Simulation summary

crystal & symmetry & system & functional & result & measured \\
\hline
Fe3 Sn1 & P6$_{3}$/mmc, No. 194 & +1% [1$\bar{1}$00] uniaxial strain & PBEsol+SOC & total magnetic moment per atom 1.65 μ_B/atom & unstrained Fe3 Sn1 (P63/mmc): saturation moment per atom 1.7 μB (single crystal, 2 K, SQUID magnetometry) \\
Rh1 Ti2 V3 & R$\bar{3}$m, No. 166 & - & r2SCAN & formation energy per atom -0.31 eV per atom & - \\
HfCuGa2 & Cmcm & - & PET-MAD-S 1.6 (machine-learned potential) & G$_{VRH}$ 50.41 GPa; isotropic Young's modulus in the Voigt–Reuss–Hill (VRH) scheme 132.9 GPa; Voigt-Reuss-Hill Poisson ratio ν$_{VRH}$ 0.318; longitudinal sound velocity v$_{l}$ (polycrystalline) 4.329 km s⁻¹; polycrystalline shear wave velocity 2.235 km s⁻¹; Debye temperature Θ$_{D}$ from the average sound velocity 297.6 K & - \\
Zn2SSe & Cm & - & PET-OMat-S (machine-learned potential) & volume per atom 21.9 Å3/atom & - \\
Mg3Cd2ZnTe6 & P-4m2 & - & PET-MAD-S 1.6 (machine-learned potential) & formation energy per atom -0.83 eV per atom & - \\
Be1 Cd2 S2 Se1 & Imm2, No. 44 & - & PET-MAD-S 1.6 (machine-learned potential) & volume per atom 22.1 Å3/atom & - \\
Li1 O6 Pb2 Sc1 & R3, No. 146 & - & vdW-DF & volume per atom 13.7 Å3/atom & - \\
YScCu2Te4 & P2/m & - & GW (G0W0 from HSE06) & calculated VBM–CBM gap 0.99 eV & - \\
Co1 Fe5 Mn1 Pt1 & Amm2, No. 38 & external pressure of 7.5 GPa & PBEsol+SOC & DOS within ~0.2 eV of E$_{F}$ 0.886 states/eV per atom; maximum atom-resolved spin moment 2.647 μB; maximum magnitude of the site-projected orbital moment 0.071 μB & - \\
Ge3 In1 Ir4 Sr2 & P$\bar{4}$m2, No. 115 & - & PET-OMat-S (machine-learned potential) & min. optical phonon freq. at Γ (imag. as negative) 51.38 cm^-1 & - \\
Ba1 La2 Mg1 S5 & I4/mcm, No. 140 & -2% [110] uniaxial strain & HSE06 & calculated VBM–CBM gap 2.28 eV & - \\
KLiWO4 & I-4 & - & TASK & calculated min. direct gap 6.333 eV & - \\